Computed values

compound & symmetry & case & functional & remark & result & measured \\
\hline
1T-HfS2 & P-3m1 & +1.12% shear strain between [1-100] and [11-20] & HSE06 hybrid DFT & - & computed minimum direct band gap 2.701 eV & - \\
AlInAsSb & #156 & - & PET-OMat-S+D3(BJ) (machine-learned potential) & without LO-TO splitting & highest phonon wavenumber at q = 0 (without LO–TO splitting) 299 cm-1 & - \\
AlIn$_5$P$_6$ & #6 & - & PET-OMat-S (machine-learned potential) & - & V/N 25.4 Å3/atom & - \\
ordered MgS$_{0.5}$Se$_{0.5}$ & #123 & -1.5% strain applied along the [110] axis & DFT-LDA & - & directionally averaged hole effective mass (harmonic mean) 0.398 m_0 & - \\
Ti$_2$Si$_2$N$_4$SO & #8 & -1% equibiaxial strain in (001) & MACE-MPA-0+D3(BJ) (machine-learned potential) & - & energy relative to the unstrained structure 2.367 meV atom⁻¹; ⟨σ$_∥$⟩ (tension positive) -2.965 GPa & - \\
ScGaO$_3$ & #160 & - & GGA-PBE & - & V/N 12.0 Å3/atom & - \\
C14 Os$_2$Zr & - & +1.2% equibiaxial strain in (0001) & r2SCAN meta-GGA & - & a-axis lattice constant 5.262 angstrom; c 8.481 angstrom; ρ$_{calc}$ 15.41 g/cm3; nearest-neighbor distance averaged over all atoms 2.721 angstrom; shortest Zr nearest-neighbour distance 3.054 angstrom; largest Zr–ligand distance in the first coordination shell 3.240 angstrom & unstrained Os2Zr (C14, P63/mmc): a = 5.219, c = 8.538 Å \\
rock salt ZrN & #225 & +3% uniaxial deformation along [001], cell otherwise fixed & GGA-PBEsol & - & nearest-neighbor distance averaged over all atoms 2.276 angstrom; shortest Zr nearest-neighbour distance 2.276 angstrom; largest Zr–ligand distance in the first coordination shell 2.344 angstrom & - \\
PbSSe$_4$ & #31 & - & PBE0 & - & computed E$_g$ 0.00 eV & - \\
Sr2SnTiO6 & P4/mmm & - & GGA-PBEsol & - & computed E$_g$ 1.94 eV & - \\
Al$_4$AgMn & #139 & - & SevenNet-0 (machine-learned potential) & without LO-TO splitting & highest phonon wavenumber at q = 0 (without LO–TO splitting) 380 cm-1 & - \\
ordered Mg$_{0.5}$Cd$_{0.5}$Te & #156 & - & GW (G0W0@PBE) & - & computed minimum direct band gap 2.248 eV & - \\
Ga3TeSeS & - & sheet, +1.5% biaxial strain in its plane & r2SCAN meta-GGA & - & directionally averaged hole effective mass (harmonic mean) 2.358 m_0; energy relative to the unstrained structure 3.836 meV atom⁻¹; mean normal membrane stress (tension positive) 1.368 N/m & - \\
SrPbSb$_4$O$_{12}$ & #162 & - & SevenNet-l3i5 (machine-learned potential) & - & V/N 15.2 Å3/atom & - \\
1T-SnSSe & - & +1.5% biaxial strain parallel to (0001), zero out-of-plane strain & DFT-LDA & - & effective mass of electrons 0.30 m_0 & - \\
AlAg & #65 & - & PW91 & - & mean density of states in a window of roughly ±0.2 eV centred on E$_F$ 0.274 states/eV per atom; average electron speed at the Fermi level 10.62 10⁵ m/s & - \\
tetrataenite (FeNi) & - & +3% uniaxial deformation along [001], cell otherwise fixed & GGA-PBEsol & - & nearest-neighbor distance averaged over all atoms 2.473 angstrom; shortest Ni nearest-neighbour distance 2.473 angstrom; largest Ni–ligand distance in the first coordination shell 2.520 angstrom & - \\
ordered Sn$_{0.5}$Ge$_{0.5}$S$_2$ & #82 & +2.4% uniaxial deformation along [100], cell otherwise fixed & GGA-PBEsol & - & nearest-neighbor distance averaged over all atoms 2.257 angstrom; shortest S nearest-neighbour distance 2.223 angstrom; largest S–ligand distance in the first coordination shell 2.423 angstrom & - \\
CoNi7Al8 & Pmmm & - & EAM (force field) & - & Hill shear modulus 72.46 GPa; Young's modulus (Voigt–Reuss–Hill average) 189.2 GPa; polycrystalline Poisson's ratio ν (Hill average) 0.306; longitudinal wave velocity of the polycrystalline aggregate 6.449 km/s; v$_t$ (polycrystal) 3.411 km/s; Debye characteristic temperature from elastic data 504.0 K & - \\
Cd3HgTe4 & P-43m & -1% biaxial strain in the (001) plane & Stillinger-Weber (force field) & - & V/N 33.6 Å3/atom & - \\
Hf$_2$LaKSe$_6$ & #123 & - & revPBE & - & E$_{form}$ -1.30 eV/atom & - \\
HgCd$_5$Te$_6$ & #12 & - & GGA-PBE & - & V/N 30.2 Å3/atom & - \\
ordered Sc$_{0.75}$In$_{0.25}$N & #65 & - & WC & - & directionally averaged hole effective mass (harmonic mean) 0.428 m_0 & - \\
ordered Sc$_{0.5}$In$_{0.5}$N & #123 & - & SevenNet-l3i5+D3(BJ) (machine-learned potential) & - & K$_0$ 189 GPa & - \\
LiBiHfTiO6 & F-43m & - & LDA+U & - & computed minimum direct band gap 1.299 eV & - \\
CdPb$_5$Te$_6$ & #12 & - & LAK & - & directionally averaged hole effective mass (harmonic mean) 0.261 m_0 & - \\
TiCs$_2$F$_6$ & #164 & -0.75% equibiaxial strain in (0001) & WC & - & V/N 17.9 Å3/atom & unstrained TiCs2F6 (P-3m1): volume = 18.59 Å³/atom (295 K, diffraction) \\
MoAgP$_2$Se$_6$ & #5 & - & DFT-LDA & - & largest atomic spin magnetic moment 2.050 μ_B & - \\
GeSi5 & P3m1 & -1% uniaxial strain along [0001] & HSE06@PBE & - & computed minimum direct band gap 1.665 eV & - \\
Zn$_8$S$_4$Se$_3$Te & #156 & - & B3LYP & - & computed minimum direct band gap 1.564 eV & - \\
ScAuF$_4$ & #65 & - & DFT-LDA & - & effective mass of electrons 0.67 m_0 & - \\
CaBa$_2$TeO$_6$ & #225 & P = 3 GPa & GGA-PBE & - & V/N 14.9 Å3/atom & - \\